Relaxed structures from a DFT study of Bi on Sc's site in Sc2O3 (Ia-3)

They can include metastable forms and reference structures, such as a clean host or a free molecule. Learned potentials proposed many of the starting structures, and made any amorphous part.

A periodic cell (BiO48Sc31), relaxed in HSE06 with forces of up to 0.13 eV/Å left:
80
Lattice="0 0 -9.8336 0 9.8336 0 9.8336 0 0" pbc="T T T"
Sc 7.354 7.003 -9.816
Sc 2.507 7.668 -9.812
O 3.493 1.28 -8.893
O 6.281 3.632 -8.898
O 1.39 6.167 -8.889
O 8.32 8.476 -8.742
O 0.942 3.493 -8.556
O 8.751 1.5 -8.487
O 3.622 3.972 -8.454
O 5.845 6.287 -8.534
O 4.013 8.44 -8.54
O 6.166 0.946 -8.445
O 8.538 5.818 -8.442
O 1.348 8.749 -8.335
Sc 4.898 2.451 -7.729
Sc 9.806 7.327 -7.67
Sc 2.104 4.898 -7.385
Sc 7.013 4.905 -7.373
Sc 2.823 9.815 -7.359
Sc 7.668 0.024 -7.329
Sc 9.813 2.478 -7.01
Sc 4.926 7.37 -7.015
O 1.278 0.943 -6.342
O 8.531 3.985 -6.291
O 3.625 5.849 -6.314
O 6.199 8.895 -6.285
O 3.971 1.382 -6.212
O 5.848 3.523 -6.209
O 0.937 6.282 -6.203
O 8.888 8.443 -6.165
O 1.381 3.623 -5.863
O 6.311 6.208 -5.852
O 3.543 8.533 -5.852
O 8.441 1.295 -5.822
Sc 0 0 -4.917
Sc 4.915 0 -4.92
Sc 2.449 2.106 -4.936
Sc 7.369 2.819 -4.909
Sc 4.917 4.918 -4.92
Sc 9.832 4.916 -4.92
Sc 2.463 7.013 -4.931
Sc 7.382 7.727 -4.9
O 6.287 1.3 -3.989
O 3.523 3.627 -3.986
O 8.45 6.209 -3.977
O 1.394 8.538 -4.018
O 0.945 1.391 -3.668
O 3.633 0.938 -3.553
O 8.894 3.551 -3.636
O 3.982 6.311 -3.628
O 5.858 8.452 -3.627
O 6.206 3.984 -3.525
O 1.3 5.847 -3.549
O 8.553 8.891 -3.492
Sc 4.905 2.463 -2.822
Sc 0.019 7.354 -2.832
Sc 7.004 0.019 -2.481
Sc 2.817 4.926 -2.466
Sc 7.726 4.937 -2.454
Sc 2.164 9.809 -2.51
Sc 0.023 2.508 -2.167
Sc 4.936 7.383 -2.109
O 8.476 1.093 -1.513
O 1.293 4.014 -1.395
O 6.207 5.859 -1.385
O 1.093 8.322 -1.361
O 3.669 8.889 -1.393
O 5.817 1.394 -1.296
O 3.984 3.545 -1.303
O 8.891 6.343 -1.282
O 1.5 1.348 -1.085
O 8.441 3.67 -0.948
O 3.551 6.199 -0.941
O 6.342 8.553 -0.944
Sc 4.917 0 -0.003
Sc 7.327 2.166 -0.027
Sc 2.475 2.826 -0.021
Sc 4.916 4.916 -0.002
Sc 9.832 4.917 -0.001
Bi 9.825 9.828 -0.009

A periodic cell (BiO48Sc31, charge -1, net moment 1 μB), relaxed in HSE06 with forces of up to 0.19 eV/Å left:
80
Lattice="0 0 -9.8336 0 9.8336 0 9.8336 0 0" pbc="T T T"
Sc 4.914 0.003 -9.828
Sc 0.006 4.915 -9.831
Sc 7.388 7.037 -9.825
Sc 2.515 7.661 -9.789
O 3.482 1.275 -8.893
O 6.271 3.641 -8.891
O 1.407 6.139 -8.882
O 0.942 3.483 -8.561
O 8.251 8.445 -8.612
O 8.674 1.522 -8.487
O 3.618 3.966 -8.46
O 5.847 6.29 -8.532
O 4.022 8.442 -8.528
O 6.136 0.953 -8.428
O 8.545 5.809 -8.444
O 1.348 8.674 -8.313
Sc 4.886 2.449 -7.725
Sc 9.804 7.33 -7.646
Sc 2.108 4.886 -7.387
Sc 7.015 4.91 -7.379
Sc 2.788 9.8 -7.38
Sc 7.66 0.047 -7.32
Sc 9.798 2.457 -7.047
Sc 4.935 7.375 -7.011
O 1.274 0.943 -6.352
O 8.53 3.989 -6.292
O 3.63 5.846 -6.314
O 6.197 8.898 -6.267
O 3.964 1.376 -6.217
O 5.846 3.522 -6.204
O 0.943 6.273 -6.194
O 8.901 8.439 -6.129
O 1.375 3.619 -5.869
O 8.442 1.306 -5.813
O 6.316 6.207 -5.848
O 3.542 8.532 -5.848
Sc 0.004 0.008 -4.92
Sc 4.918 0.003 -4.916
Sc 2.447 2.11 -4.948
Sc 7.375 2.823 -4.9
Sc 0.001 4.92 -4.916
Sc 4.919 4.92 -4.917
Sc 2.457 7.016 -4.927
Sc 7.389 7.736 -4.895
O 6.289 1.303 -3.988
O 3.522 3.632 -3.989
O 8.453 6.224 -3.968
O 1.391 8.546 -4.027
O 0.952 1.408 -3.697
O 3.641 0.945 -3.563
O 8.897 3.568 -3.638
O 3.986 6.315 -3.628
O 5.868 8.455 -3.612
O 6.206 3.988 -3.52
O 1.303 5.848 -3.547
O 8.552 8.914 -3.518
Sc 4.91 2.457 -2.82
Sc 0.009 7.388 -2.799
Sc 2.822 4.935 -2.46
Sc 2.188 9.806 -2.506
Sc 7.037 0.011 -2.447
Sc 7.736 4.942 -2.446
Sc 0.046 2.516 -2.175
Sc 4.941 7.39 -2.1
O 8.444 1.224 -1.583
O 1.305 4.023 -1.393
O 6.222 5.868 -1.382
O 1.224 8.252 -1.392
O 3.705 8.902 -1.398
O 5.808 1.392 -1.289
O 3.988 3.543 -1.304
O 8.914 6.318 -1.283
O 1.522 1.348 -1.161
O 8.437 3.707 -0.934
O 3.568 6.197 -0.938
O 6.316 8.553 -0.921
Bi 9.673 9.675 -0.161
Sc 7.33 2.19 -0.03
Sc 2.453 2.789 -0.036
Sc 4.92 4.919 0

A periodic cell (BiO48Sc31, charge -2), relaxed in HSE06:
80
Lattice="0 0 -9.8336 0 9.8336 0 9.8336 0 0" pbc="T T T"
Sc 0.011 4.891 -9.827
Sc 4.931 4.929 -9.832
Sc 2.512 7.667 -9.763
O 3.478 1.274 -8.884
O 6.274 3.643 -8.896
O 1.415 6.118 -8.891
O 0.96 3.469 -8.56
O 8.229 8.434 -8.598
O 3.632 3.969 -8.456
O 8.555 5.81 -8.46
O 5.848 6.286 -8.532
O 4.037 8.445 -8.527
O 6.127 0.944 -8.43
O 8.627 1.587 -8.449
O 1.394 8.618 -8.25
Sc 4.888 2.445 -7.73
Sc 9.824 7.33 -7.642
Sc 2.115 4.879 -7.39
Sc 7.024 4.917 -7.394
Sc 2.79 9.786 -7.378
Sc 7.676 0.072 -7.332
Sc 9.795 2.458 -7.054
Sc 4.943 7.373 -7.017
O 1.283 0.95 -6.366
O 8.536 4 -6.289
O 3.633 5.843 -6.312
O 6.209 8.901 -6.272
O 3.978 1.379 -6.212
O 5.852 3.523 -6.211
O 0.949 6.265 -6.192
O 8.913 8.438 -6.153
O 1.388 3.624 -5.866
O 6.317 6.206 -5.858
O 8.454 1.309 -5.807
O 3.555 8.527 -5.836
Sc 2.453 2.105 -4.956
Sc 0.017 0.002 -4.945
Sc 4.938 0.003 -4.912
Sc 7.382 2.819 -4.901
Sc 0.012 4.923 -4.906
Sc 4.924 4.915 -4.92
Sc 2.449 7.015 -4.918
Sc 7.396 7.742 -4.916
O 6.295 1.303 -3.995
O 3.532 3.624 -3.993
O 8.443 6.224 -3.969
O 1.385 8.546 -4.026
O 0.953 1.405 -3.717
O 3.651 0.94 -3.571
O 8.91 3.562 -3.635
O 3.987 6.309 -3.63
O 5.874 8.434 -3.611
O 8.538 8.937 -3.603
O 6.214 3.978 -3.527
O 1.312 5.84 -3.549
Sc 4.925 2.441 -2.821
Sc 9.78 7.424 -2.778
Sc 2.827 4.934 -2.463
Sc 2.202 9.815 -2.505
Sc 7.751 4.919 -2.448
Sc 7.065 9.771 -2.411
Sc 0.081 2.503 -2.168
Sc 4.928 7.387 -2.094
O 8.443 1.236 -1.614
O 1.318 4.028 -1.389
O 6.233 5.865 -1.401
O 1.245 8.222 -1.4
O 3.691 8.904 -1.397
O 5.818 1.376 -1.29
O 4.008 3.547 -1.308
O 8.946 6.231 -1.306
O 1.594 1.386 -1.217
O 8.448 3.682 -0.932
O 3.571 6.2 -0.935
O 6.241 8.529 -0.898
Bi 9.486 9.478 -0.356
Sc 7.434 7.057 -0.065
Sc 4.9 0.009 -0.001
Sc 7.339 2.194 -0.021
Sc 2.467 2.781 -0.049

A periodic cell (BiO48Sc31, charge +2), relaxed in DD-RSH-CAM:
80
Lattice="0 0 -9.8336 0 9.8336 0 9.8336 0 0" pbc="T T T"
Sc 2.492 2.842 -9.804
Sc 2.527 7.685 -9.828
O 3.538 1.3 -8.892
O 6.298 3.63 -8.894
O 1.381 6.229 -8.879
O 8.471 8.559 -8.936
O 8.932 1.361 -8.562
O 6.229 0.956 -8.454
O 0.943 3.539 -8.536
O 8.534 5.882 -8.452
O 5.854 6.304 -8.548
O 3.95 8.449 -8.538
O 1.273 8.933 -8.475
O 3.623 3.979 -8.449
Sc 4.919 2.469 -7.718
Sc 9.824 7.305 -7.688
Sc 2.117 4.92 -7.367
Sc 7.018 4.926 -7.366
Sc 2.841 0.032 -7.344
Sc 7.684 0.008 -7.308
Sc 0.031 2.492 -6.994
Sc 4.906 7.364 -7.021
O 1.299 0.944 -6.297
O 8.544 3.978 -6.307
O 3.618 5.863 -6.297
O 6.202 8.891 -6.302
O 3.978 1.386 -6.212
O 5.862 3.539 -6.217
O 0.941 6.299 -6.206
O 8.876 8.451 -6.232
O 8.448 1.298 -5.885
O 1.385 3.624 -5.857
O 6.293 6.214 -5.865
O 3.528 8.545 -5.858
Sc 4.915 0 -4.919
Sc 9.832 0 -4.92
Sc 2.468 2.118 -4.916
Sc 7.363 2.815 -4.929
Sc 4.915 4.916 -4.919
Sc 9.832 4.917 -4.919
Sc 2.468 7.019 -4.909
Sc 7.363 7.715 -4.923
O 6.303 1.288 -3.981
O 3.537 3.618 -3.973
O 8.446 6.209 -3.982
O 1.383 8.536 -3.953
O 0.955 1.382 -3.606
O 8.89 3.534 -3.633
O 3.969 6.295 -3.622
O 5.853 8.447 -3.627
O 3.629 0.942 -3.537
O 6.213 3.97 -3.541
O 1.287 5.855 -3.532
O 8.532 8.889 -3.542
Sc 4.925 2.47 -2.817
Sc 9.8 7.341 -2.844
Sc 2.814 4.907 -2.472
Sc 7.714 4.912 -2.472
Sc 2.147 9.825 -2.53
Sc 6.99 9.801 -2.495
Sc 0.007 2.528 -2.15
Sc 4.912 7.364 -2.121
O 8.558 0.899 -1.363
O 1.297 3.951 -1.387
O 6.208 5.854 -1.389
O 3.603 8.877 -1.385
O 5.881 1.384 -1.301
O 3.977 3.529 -1.29
O 8.888 6.294 -1.302
O 0.898 8.472 -1.277
O 8.45 3.603 -0.959
O 1.361 1.274 -0.902
O 3.533 6.203 -0.945
O 6.293 8.533 -0.947
Bi 0 0 -0.002
Sc 4.915 0 -0.003
Sc 7.304 2.148 -0.011
Sc 4.915 4.917 -0.003
Sc 9.832 4.916 -0.003
Sc 7.34 6.991 -0.035

A periodic cell (BiO48Sc31, charge +1, net moment 1 μB), relaxed in DD-RSH-CAM:
80
Lattice="0 0 -9.8336 0 9.8336 0 9.8336 0 0" pbc="T T T"
Sc 2.482 2.836 -9.828
Sc 2.517 7.676 -9.822
O 3.519 1.293 -8.891
O 6.288 3.63 -8.895
O 1.385 6.197 -8.882
O 8.395 8.517 -8.832
O 6.196 0.954 -8.45
O 8.83 1.436 -8.519
O 0.944 3.519 -8.543
O 3.624 3.975 -8.453
O 5.854 6.294 -8.542
O 3.981 8.446 -8.54
O 8.535 5.851 -8.449
O 1.316 8.83 -8.399
Sc 4.909 2.461 -7.719
Sc 9.818 7.315 -7.681
Sc 2.835 0.008 -7.352
Sc 2.115 4.91 -7.375
Sc 7.016 4.916 -7.369
Sc 7.675 0.014 -7.318
Sc 0.007 2.484 -6.999
Sc 4.915 7.366 -7.021
O 1.292 0.945 -6.316
O 8.537 3.979 -6.296
O 3.621 5.858 -6.302
O 6.201 8.891 -6.292
O 3.974 1.382 -6.211
O 5.857 3.534 -6.213
O 0.94 6.289 -6.205
O 8.879 8.447 -6.2
O 8.446 1.296 -5.854
O 1.382 3.625 -5.861
O 6.299 6.212 -5.861
O 3.539 8.538 -5.857
Sc 4.916 0 -4.92
Sc 9.833 0 -4.919
Sc 2.46 2.116 -4.926
Sc 7.365 2.814 -4.919
Sc -0.001 4.916 -4.919
Sc 4.915 4.917 -4.92
Sc 2.466 7.017 -4.92
Sc 7.371 7.719 -4.912
O 6.293 1.294 -3.981
O 3.533 3.622 -3.978
O 8.45 6.209 -3.979
O 1.386 8.536 -3.985
O 0.952 1.386 -3.639
O 8.89 3.544 -3.634
O 3.974 6.299 -3.624
O 5.856 8.451 -3.627
O 3.63 0.941 -3.547
O 6.211 3.975 -3.537
O 1.293 5.855 -3.542
O 8.539 8.888 -3.522
Sc 4.915 2.467 -2.818
Sc 9.823 7.35 -2.837
Sc 2.813 4.916 -2.47
Sc 7.718 4.924 -2.463
Sc 2.154 9.82 -2.521
Sc 6.998 9.824 -2.486
Sc 0.012 2.518 -2.159
Sc 4.923 7.372 -2.117
O 8.516 1.003 -1.439
O 1.295 3.982 -1.389
O 6.208 5.857 -1.385
O 3.634 8.88 -1.389
O 5.85 1.387 -1.299
O 3.978 3.54 -1.298
O 8.887 6.314 -1.295
O 1.002 8.396 -1.319
O 1.436 1.316 -1.006
O 8.446 3.636 -0.956
O 3.543 6.202 -0.945
O 6.313 8.54 -0.947
Sc 4.916 -0.001 -0.002
Sc 7.315 2.155 -0.016
Sc 4.915 4.917 -0.002
Sc 9.832 4.917 -0.002
Sc 7.349 6.998 -0.011
Bi 9.831 9.832 -0.004

A periodic cell (BiO48Sc31), relaxed in DD-RSH-CAM:
80
Lattice="0 0 -9.8336 0 9.8336 0 9.8336 0 0" pbc="T T T"
Sc 7.355 7.005 -9.817
Sc 2.508 7.666 -9.813
O 3.499 1.284 -8.893
O 6.275 3.631 -8.894
O 1.386 6.169 -8.886
O 8.325 8.471 -8.736
O 0.942 3.5 -8.552
O 8.744 1.498 -8.482
O 3.62 3.972 -8.459
O 5.849 6.282 -8.532
O 4.011 8.444 -8.538
O 6.168 0.949 -8.448
O 8.535 5.819 -8.447
O 1.354 8.744 -8.337
Sc 4.896 2.452 -7.728
Sc 9.808 7.326 -7.669
Sc 2.107 4.897 -7.384
Sc 7.013 4.906 -7.371
Sc 2.826 9.815 -7.36
Sc 7.665 0.022 -7.327
Sc 9.815 2.476 -7.008
Sc 4.927 7.369 -7.017
O 1.283 0.943 -6.336
O 8.529 3.981 -6.286
O 3.623 5.852 -6.307
O 6.201 8.892 -6.278
O 3.971 1.377 -6.215
O 5.851 3.528 -6.212
O 0.94 6.276 -6.205
O 8.885 8.446 -6.168
O 1.375 3.621 -5.864
O 6.304 6.21 -5.854
O 3.549 8.53 -5.855
O 8.443 1.298 -5.824
Sc 4.915 0 -4.92
Sc 9.833 0 -4.918
Sc 2.451 2.108 -4.939
Sc 7.367 2.819 -4.908
Sc 4.915 4.916 -4.919
Sc 9.832 4.916 -4.92
Sc 2.464 7.014 -4.93
Sc 7.381 7.726 -4.899
O 6.281 1.303 -3.985
O 3.527 3.623 -3.984
O 8.456 6.212 -3.975
O 1.388 8.536 -4.017
O 0.948 1.387 -3.667
O 3.629 0.941 -3.559
O 8.891 3.558 -3.634
O 1.302 5.85 -3.554
O 3.981 6.305 -3.626
O 5.86 8.457 -3.624
O 6.209 3.982 -3.53
O 8.549 8.89 -3.5
Sc 4.905 2.465 -2.821
Sc 0.018 7.355 -2.831
Sc 7.004 0.019 -2.48
Sc 2.818 4.928 -2.467
Sc 7.724 4.937 -2.454
Sc 2.166 9.809 -2.51
Sc 0.022 2.509 -2.17
Sc 4.936 7.381 -2.11
O 8.471 1.099 -1.509
O 1.297 4.011 -1.392
O 6.211 5.861 -1.379
O 1.099 8.326 -1.365
O 3.667 8.886 -1.389
O 5.818 1.39 -1.3
O 3.98 3.55 -1.306
O 8.889 6.335 -1.286
O 1.497 1.354 -1.09
O 8.445 3.668 -0.95
O 3.557 6.202 -0.944
O 6.335 8.55 -0.946
Sc 4.917 0 -0.002
Sc 7.324 2.167 -0.027
Sc 2.475 2.827 -0.02
Sc 0 4.918 -0.002
Sc 4.915 4.916 -0.003
Bi 9.826 9.827 -0.009

A periodic cell (BiO48Sc31, charge -1, net moment 1 μB), relaxed in DD-RSH-CAM:
80
Lattice="0 0 -9.8336 0 9.8336 0 9.8336 0 0" pbc="T T T"
Sc 0.002 4.915 -9.831
Sc 4.916 4.92 -9.832
Sc 7.383 7.034 -9.818
Sc 2.517 7.654 -9.789
O 3.484 1.275 -8.896
O 6.262 3.641 -8.888
O 1.399 6.134 -8.885
O 0.939 3.485 -8.56
O 8.267 8.447 -8.615
O 8.65 1.53 -8.474
O 3.614 3.962 -8.464
O 5.85 6.284 -8.528
O 4.023 8.447 -8.531
O 6.134 0.95 -8.435
O 8.54 5.812 -8.446
O 1.361 8.651 -8.306
Sc 4.882 2.445 -7.729
Sc 9.809 7.325 -7.64
Sc 2.106 4.884 -7.39
Sc 7.013 4.909 -7.375
Sc 2.791 9.797 -7.381
Sc 7.654 0.047 -7.318
Sc 9.797 2.455 -7.044
Sc 4.931 7.374 -7.012
O 1.275 0.94 -6.351
O 8.527 3.986 -6.286
O 3.626 5.847 -6.308
O 6.199 8.892 -6.26
O 3.961 1.371 -6.221
O 5.845 3.528 -6.209
O 0.947 6.263 -6.195
O 8.896 8.442 -6.133
O 1.37 3.615 -5.874
O 8.446 1.305 -5.812
O 6.309 6.212 -5.849
O 3.549 8.528 -5.85
Sc 2.444 2.107 -4.953
Sc 0.004 0.002 -4.921
Sc 4.919 0.004 -4.919
Sc 7.373 2.824 -4.904
Sc 0.003 4.917 -4.916
Sc 4.918 4.918 -4.917
Sc 2.459 7.014 -4.927
Sc 7.391 7.737 -4.889
O 6.284 1.308 -3.985
O 3.526 3.627 -3.99
O 8.461 6.225 -3.964
O 1.389 8.541 -4.024
O 0.949 1.4 -3.702
O 3.64 0.948 -3.573
O 8.892 3.575 -3.635
O 1.307 5.851 -3.551
O 3.986 6.31 -3.624
O 5.87 8.463 -3.611
O 6.211 3.987 -3.526
O 8.552 8.912 -3.514
Sc 4.907 2.461 -2.822
Sc 0.017 7.383 -2.802
Sc 7.033 0.018 -2.452
Sc 2.823 4.932 -2.462
Sc 2.195 9.809 -2.511
Sc 7.736 4.946 -2.444
Sc 0.046 2.518 -2.182
Sc 4.945 7.392 -2.099
O 8.446 1.22 -1.567
O 1.305 4.024 -1.389
O 6.224 5.871 -1.373
O 1.22 8.268 -1.389
O 3.702 8.898 -1.393
O 5.811 1.39 -1.295
O 3.985 3.55 -1.308
O 8.911 6.321 -1.283
O 1.529 1.362 -1.184
O 8.442 3.703 -0.938
O 3.574 6.2 -0.943
O 6.321 8.553 -0.924
Bi 9.696 9.696 -0.139
Sc 4.914 0.005 0
Sc 7.323 2.196 -0.027
Sc 2.454 2.792 -0.038

A periodic cell (BiO48Sc31, charge -2), relaxed in DD-RSH-CAM:
80
Lattice="0 0 -9.8336 0 9.8336 0 9.8336 0 0" pbc="T T T"
Sc 4.901 0.007 -9.832
Sc 0.013 4.893 -9.828
Sc 2.512 7.663 -9.761
O 3.482 1.28 -8.885
O 6.267 3.638 -8.895
O 1.409 6.116 -8.889
O 0.959 3.474 -8.556
O 8.234 8.437 -8.6
O 3.629 3.967 -8.462
O 8.549 5.812 -8.464
O 5.853 6.28 -8.531
O 4.037 8.45 -8.525
O 6.124 0.946 -8.435
O 8.613 1.597 -8.435
O 1.408 8.605 -8.239
Sc 4.884 2.445 -7.728
Sc 9.823 7.331 -7.64
Sc 2.117 4.876 -7.391
Sc 7.023 4.915 -7.393
Sc 2.793 9.788 -7.378
Sc 7.67 0.075 -7.332
Sc 9.797 2.457 -7.052
Sc 4.948 7.376 -7.02
O 1.289 0.95 -6.361
O 8.531 3.994 -6.281
O 3.631 5.851 -6.309
O 6.213 8.902 -6.267
O 3.976 1.373 -6.215
O 5.859 3.527 -6.213
O 0.949 6.259 -6.197
O 8.909 8.443 -6.156
O 1.382 3.62 -5.868
O 6.311 6.207 -5.859
O 8.459 1.31 -5.807
O 3.563 8.522 -5.841
Sc 2.454 2.108 -4.96
Sc 0.016 0.004 -4.943
Sc 4.936 0.002 -4.915
Sc 7.385 2.816 -4.896
Sc 0.011 4.921 -4.908
Sc 4.921 4.912 -4.923
Sc 2.451 7.014 -4.92
Sc 7.395 7.741 -4.916
O 6.288 1.304 -3.991
O 3.535 3.622 -3.984
O 8.45 6.226 -3.969
O 1.38 8.54 -4.024
O 0.955 1.401 -3.719
O 3.647 0.94 -3.577
O 8.911 3.568 -3.631
O 1.312 5.844 -3.555
O 3.986 6.302 -3.628
O 5.875 8.441 -3.608
O 8.535 8.932 -3.603
O 6.216 3.976 -3.534
Sc 4.923 2.442 -2.82
Sc 9.787 7.418 -2.782
Sc 2.825 4.939 -2.459
Sc 2.204 9.814 -2.504
Sc 7.75 4.919 -2.449
Sc 7.062 9.779 -2.418
Sc 0.082 2.502 -2.172
Sc 4.927 7.386 -2.093
O 8.445 1.234 -1.609
O 1.319 4.028 -1.385
O 6.236 5.867 -1.394
O 1.243 8.225 -1.4
O 3.689 8.901 -1.392
O 5.82 1.371 -1.295
O 4.003 3.554 -1.313
O 8.94 6.232 -1.309
O 1.605 1.4 -1.231
O 8.452 3.679 -0.935
O 3.576 6.204 -0.933
O 6.241 8.527 -0.903
Bi 9.487 9.477 -0.359
Sc 7.426 7.054 -0.056
Sc 7.34 2.195 -0.021
Sc 2.466 2.784 -0.048
Sc 4.929 4.928 0.001
